Computed values

Calculations on alpha-MoO3 (Pnma) (-1% uniaxial strain along [100]) with LDA yield a calculated smallest direct gap of 2.233 eV. In the lab, MoO3 (orthorhombic alpha-MoO3, Pnma) shows a smallest direct gap of 3.2 eV (nanostructure, diffuse reflectance spectroscopy). With GGA-PBE, we obtain for ordered Mg0.5Cd0.5Te (Cm, No. 8) an energy of formation of -0.67 eV per atom. With GGA-PBE, we obtain for FePd2Pt (Fm-3m, No. 225) (pressurized to 6 GPa) a net moment of 0.97 μB per atom. With GGA-PBE, we obtain for LaLuO6Y2 (P3m1, No. 156) a volume of 14.3 Å³ per atom. Calculations on tin (Sn) (Fd-3m, No. 227) (pressurized to 8 GPa) with GGA-PBE yield a volume of 31.7 Å³ per atom. In experiments on Sn (Fd-3m) at ambient pressure, the volume is 34.19 Å³/atom (diffraction). Calculations on Fe3Mn (Pm-3m, No. 221) (+1% biaxial strain parallel to (001)) with GGA-PBE (remark: doubtful) yield a lowest optical phonon at the zone centre (negative if imaginary) of 142.2 cm⁻¹. With GGA-PBEsol, we obtain for Ag5Ba (P6/mmm, No. 191) (-0.8% biaxial strain parallel to (0001)) a lattice constant a of 5.687 Å, a lattice constant c of 4.605 Å, a density of 8.714 g/cm³, a mean distance to the nearest neighbour of 2.904 Å, a shortest distance from Ba to its first shell of neighbours of 3.283 Å and a longest distance from Ba to its first shell of neighbours of 3.659 Å. When unstrained Ag5Ba (D2d, P6/mmm) is measured, a = 5.71, c = 4.64 Å. With Stillinger-Weber (force field), we obtain for Hg4SSe3 (Cm) a lowest optical phonon at the zone centre (negative if imaginary) of 47.10 cm⁻¹. With LDA, we obtain for AlCuNb2 (Pmmm, No. 47) (+1% biaxial strain parallel to (001), zero out-of-plane strain) (remark: doubtful) a mean Fermi velocity of 3.418 10⁵ m/s. Calculations on BiScO3 (R3c) with SCAN yield a calculated band gap of 3.36 eV. With EAM (force field), we obtain for Fe5Co2 (Fmmm) a volume of 11.5 Å³ per atom. With MEAM (force field), we obtain for fcc aluminum (pressurized to 3 GPa) a volume of 16.0 Å³ per atom. Experiment gives Al (Fm-3m) at ambient pressure a volume of 16.60 Å³/atom (diffraction). Calculations on a sheet of ordered W0.5Mo0.5Te2 (uniaxial strain of +1.5% parallel to the shortest primitive vector) with GGA-PBE yield a lattice constant a of 3.601 Å, a lattice constant b of 6.127 Å, a mean distance to the nearest neighbour of 2.729 Å, a height between the outermost atoms of 3.602 Å, a shortest distance from Te to its first shell of neighbours of 2.729 Å and a longest distance from Te to its first shell of neighbours of 2.743 Å. With LDA, we obtain for niobium(IV) carbide (NbC) (P-6m2, No. 187) (lattice parameters set to NbN values) a density of states within about 0.2 eV of the Fermi level of 0.688 states/eV per atom and a mean Fermi velocity of 4.270 10⁵ m/s. With GGA-PBE, we obtain for aluminium niobate (AlNbO4) (P21/c, No. 14) (remark: doubtful) a mean electron mass of 1.18 electron masses. Calculations on Ca3Mn2O6 (R-3c, No. 167) with PBE+U yield a net moment of 0.18 μB per atom.